{"formula": "Ba2ScTaO6", "sg": "No. 123", "xc": "SevenNet-l3i5 (machine-learned potential)", "volume per atom [A^3/atom]": 14.5}
{"formula": "Co6Pd3PtNi6", "sg": "No. 42", "xc": "DFT-PBEsol", "volume per atom [A^3/atom]": 11.6}
{"formula": "Nb4Ru8LiIn3", "sg": "No. 221", "xc": "PET-MAD-S 1.6 (machine-learned potential)", "volume per atom [A^3/atom]": 15.6}
{"formula": "Fr2KI3", "sg": "No. 164", "xc": "DFT-PBEsol", "volume per atom [A^3/atom]": 53.2}
{"formula": "Te (tellurium)", "sg": "No. 221", "xc": "DFT (r2SCAN)", "volume per atom [A^3/atom]": 32.4, "experiment": "Te (P3221): volume = 33.77 Å³/atom (diffraction)"}
{"formula": "CdSnO3", "sg": "P21/m", "xc": "DFT (r2SCAN)", "volume per atom [A^3/atom]": 15.0}
{"formula": "Si2Te3 (silicon sesquitelluride)", "sg": "No. 162", "xc": "rev-vdW-DF2", "volume per atom [A^3/atom]": 28.2}
{"formula": "Cd4ZnSTe2Se2", "sg": "No. 5", "xc": "DFT-PBEsol", "volume per atom [A^3/atom]": 28.5}
{"formula": "ordered Mg0.2Cd0.8O", "sg": "No. 87", "xc": "DFT (r2SCAN)", "volume per atom [A^3/atom]": 12.4}
{"formula": "Fe2NiSn3", "sg": "No. 65", "xc": "PET-OMat-S (machine-learned potential)", "volume per atom [A^3/atom]": 17.7}
{"formula": "Cd2Si2SbAs3", "sg": "No. 5", "xc": "DFT (r2SCAN)", "volume per atom [A^3/atom]": 25.5}
{"formula": "Cd4SeSPo2", "sg": "I-4", "xc": "DFT-PBEsol", "volume per atom [A^3/atom]": 31.4}
{"formula": "Rh6Al2B", "sg": "No. 225", "xc": "MACE-MPA-0 (machine-learned potential)", "volume per atom [A^3/atom]": 13.6}
{"formula": "CoCu2Al", "sg": "R3m", "xc": "PET-OMat-S (machine-learned potential)", "volume per atom [A^3/atom]": 12.3}
{"formula": "CsRbIn2O2", "sg": "No. 1", "xc": "SOGGA", "volume per atom [A^3/atom]": 25.4}
{"formula": "Sr2PdO4", "sg": "Pbam", "xc": "hybrid DFT (HSE06)", "volume per atom [A^3/atom]": 14.0}